Calculated properties

With r²SCAN, we obtain for CuAuTeSe3 [P21/m] a bulk modulus K of 35 GPa. With r²SCAN, we obtain for Co5Zn [P-62m, no. 189] a bulk modulus K of 198 GPa. With r²SCAN, we obtain for YB4 (yttrium tetraboride) [P4/mbm, no. 127] a bulk modulus K of 183 GPa. When it is measured, the bulk modulus is 185 GPa (powder, high-pressure X-ray diffraction). Calculations on YBi(BO3)2 [R-3, no. 148] with r²SCAN yield a bulk modulus K of 139 GPa. Calculations on Sr2YMoO6 [P21/c] with r2SCAN+U yield a bulk modulus K of 144 GPa. With r²SCAN, we obtain for Ag2CuGaSe4 [I-4] a bulk modulus K of 62 GPa. With r²SCAN, we obtain for VPd6Cu [P4/mmm] a bulk modulus K of 182 GPa. Calculations on Co(AsF3)2(AsF6)2 [P2_1/c, no. 14] with r2SCAN+U+rVV10 yield a bulk modulus K of 21 GPa. With r²SCAN, we obtain for Sc3IrCu [Cmcm, no. 63] a bulk modulus K of 96 GPa. Calculations on Ni (nickel) with r²SCAN yield a bulk modulus K of 219 GPa. As measured, it has a bulk modulus of 186 GPa (fcc). With r²SCAN, we obtain for Ti2AlC [R-3m] a bulk modulus K of 142 GPa. In experiments on Ti2AlC (P63/mmc), the bulk modulus is 144 GPa (polycrystal, ultrasonic speeds of sound). Calculations on Na5GdMo4O16 [I4_1/a, no. 88] with r²SCAN yield a bulk modulus K of 55 GPa. Calculations on Sc5NbRu6 [Immm, no. 71] with r²SCAN yield a bulk modulus K of 168 GPa. Calculations on La4Ir3Cu [Pmm2, no. 25] with r²SCAN yield a bulk modulus K of 81 GPa. With r²SCAN, we obtain for Cr5Se8 [C2/m, no. 12] a bulk modulus K of 42 GPa. With r2SCAN+rVV10, we obtain for K4P3 [Cmcm, no. 63] a bulk modulus K of 21 GPa. Calculations on V2RuN [P6_3/mmc, no. 194] with r²SCAN yield a bulk modulus K of 289 GPa. With r²SCAN, we obtain for Ca4InSi3 [Pmm2, no. 25] a bulk modulus K of 50 GPa. Calculations on HfPd6Al5 [Immm] with r²SCAN yield a bulk modulus K of 168 GPa. With r²SCAN, we obtain for Sr2Pt2Ag [Immm, no. 71] a bulk modulus K of 75 GPa. With r²SCAN, we obtain for La4InGe2 [I-42d, no. 122] a bulk modulus K of 47 GPa. Calculations on K4P2S6 [P2_1/c, no. 14] with r2SCAN+rVV10 yield a bulk modulus K of 18 GPa. With r²SCAN, we obtain for Sm6Co2Ga [Immm, no. 71] a bulk modulus K of 49 GPa. With r2SCAN+rVV10, we obtain for 2H-tantalum(IV) sulfide a bulk modulus K of 54 GPa. Calculations on MgZrPtGa [F-43m, no. 216] with r²SCAN yield a bulk modulus K of 126 GPa. Calculations on Hg3OCl4 [P2_13, no. 198] with r²SCAN yield a bulk modulus K of 22 GPa. Calculations on Sr3Pd2Au2Si4 [Immm, no. 71] with r²SCAN yield a bulk modulus K of 83 GPa. Calculations on MoNiRu [Cmcm] with r²SCAN yield a bulk modulus K of 280 GPa. With r²SCAN, we obtain for La3Au9In2 [Immm] a bulk modulus K of 100 GPa. With r²SCAN, we obtain for SrMgCu2Ga2 [P-3m1, no. 164] a bulk modulus K of 64 GPa. Calculations on La2MnZrS6 [P21/c] with r²SCAN yield a bulk modulus K of 75 GPa. With r²SCAN, we obtain for Li2BeCl4 [Pnma, no. 62] a bulk modulus K of 26 GPa.